With GGA-PBEsol, we obtain for HfPt<sub>2</sub>Ga (space group P6<sub>3</sub>/mmc) (+0.75% (11-20) biaxial strain) a DOS near E<sub>F</sub> (about ±0.2 eV) of 0.423 states/eV per atom, an E(ε) − E(0) of 1.741 meV atom⁻¹ and an average in-plane stress (σ<sub>xx</sub> + σ<sub>yy</sub>)/2 (tensile > 0) of 2.188 GPa. With GGA-PBEsol, we obtain for Al<sub>5</sub>P<sub>3</sub>Sb<sub>2</sub> (space group R3m) (-4.5% (10-10) biaxial strain) a calculated bandgap of 0.00 eV. Calculations on WCrMo (space group Fmm2) with rev-vdW-DF2 yield a DOS near E<sub>F</sub> (about ±0.4 eV) of 0.701 states/eV per atom. Calculations on Ni<sub>5</sub>ZnSe (space group P4/mmm) with HSE yield a DOS near E<sub>F</sub> (about ±0.2 eV) of 0.161 states/eV per atom. Calculations on LaGa<sub>6</sub>Al (space group P4/mmm) with GGA-PBEsol yield a bulk elastic modulus of 71 GPa. Calculations on KAlSeTe (space group I2<sub>1</sub>2<sub>1</sub>2<sub>1</sub>) with r²SCAN (remark: without LO-TO splitting) yield a highest phonon wavenumber at q = 0 (without LO–TO splitting) of 371 cm^-1. Calculations on Sr<sub>2</sub>SnAgN (space group P4/mmm) with HSE03 yield a calculated bandgap of 0.00 eV. With r²SCAN, we obtain for TaSn (space group P6/mmm) a density of 10.80 g/cm^3, a mean nearest-neighbour distance of 2.896 Å, a lattice constant a of 5.769 Å, a unit cell dimension c of 4.795 Å and a mean bond length between the Ta site and its 10 nearest neighbours of 2.899 Å. Calculations on BaLaCoS<sub>4</sub> (space group I4mm) with r²SCAN yield a density of 4.818 g/cm^3, a mean nearest-neighbour distance of 2.512 Å, a lattice constant a of 4.405 Å, a unit cell dimension c of 16.46 Å and a mean distance between the S site and its first-shell neighbors of 2.325 Å. With GGA-PBEsol, we obtain for InGa<sub>3</sub>P<sub>3</sub>As (space group R3m) (-0.5% (0001) biaxial strain) (remark: without LO-TO splitting) a highest phonon wavenumber at q = 0 (without LO–TO splitting) of 363 cm^-1. With r²SCAN, we obtain for WNbSi<sub>4</sub> (space group P4/nmm) a DOS near E<sub>F</sub> (about ±0.4 eV) of 0.217 states/eV per atom. Calculations on CaZnSi (space group C2/m) with PET-MAD-S 1.6 (machine-learned potential) yield a G<sub>Hill</sub> of 43.48 GPa, a VRH Young's modulus of 106.2 GPa, a Poisson's ratio ν<sub>H</sub> in the Hill approximation of 0.221, a polycrystalline longitudinal sound velocity of 5.683 km s⁻¹, a shear sound speed (polycrystalline) of 3.403 km s⁻¹ and a Debye temperature (elastic) of 415.2 K. Calculations on W<sub>3</sub>MoC<sub>2</sub>Si<sub>2</sub> (space group P3m1) with r²SCAN yield a heat of formation of 0.05 eV atom⁻¹. With LDA, we obtain for KMgBiBr<sub>6</sub> (space group P312) an electron effective mass of 0.73 m0. With LDA, we obtain for IrRh<sub>7</sub> (space group Fm-3m) a DOS near E<sub>F</sub> (about ±0.2 eV) of 1.290 states/eV per atom. With TASK, we obtain for Al<sub>2</sub>B<sub>6</sub>N<sub>5</sub>P<sub>3</sub> (space group P3m1) (-1.5% (0001) biaxial strain) a calculated bandgap of 0.18 eV. Calculations on Bi2Te3-type In2Te3 (space group R-3m) (+3% uniaxial strain along [11-20]) with rVV10 yield an atomic volume of 32.5 Å³ per atom. Experiment gives unstrained In2Te3 (F-43m) a volume of 35.18 Å³/atom (diffraction). Calculations on Ge<sub>4</sub>As<sub>7</sub>N (space group R3) with r2SCAN+rVV10 yield an atomic volume of 19.0 Å³ per atom. Calculations on Y<sub>2</sub>CN<sub>2</sub>O<sub>2</sub> (space group P-3m1) (sheared by +2.25% between the [11-20] and [1-100] axes) with GGA-PBEsol yield a total (electronic + ionic) dielectric constant of 11.4. With LDA, we obtain for Cu<sub>5</sub>Al (space group F-43m) (at the lattice parameters of Cu<sub>5</sub>Sn) a DOS near E<sub>F</sub> (about ±0.2 eV) of 0.420 states/eV per atom. With optB86b-vdW, we obtain for Cs<sub>4</sub>AuHCl<sub>2</sub> (space group P2/m) (remark: doubtful: it includes the strain energy of another functional's geometry) a heat of formation of -1.20 eV atom⁻¹. With HSE, we obtain for Zr<sub>2</sub>Mo (space group P-3m1) (at the lattice parameters of Ta<sub>2</sub>Mo) a calculated bandgap of 0.00 eV. Calculations on LaRh2Zn4 (space group I4/mmm) with HSE yield a DOS near E<sub>F</sub> (about ±0.2 eV) of 0.348 states/eV per atom. Calculations on LuO<sub>2</sub> (space group C2/m) with HSE yield a calculated bandgap of 5.96 eV.